First-principles data

PBE predicts that corundum-type Ga₂O₃ has a volume of 10.2 Å³ per atom. Experiment gives Ga2O3 (C2/m) a volume of 10.44 Å³/atom (273 K, diffraction). PBEsol gives hafnium titanium nitride (Hf₂TiN₂) (P2/m, #10) a volume of 12.8 Å³ per atom.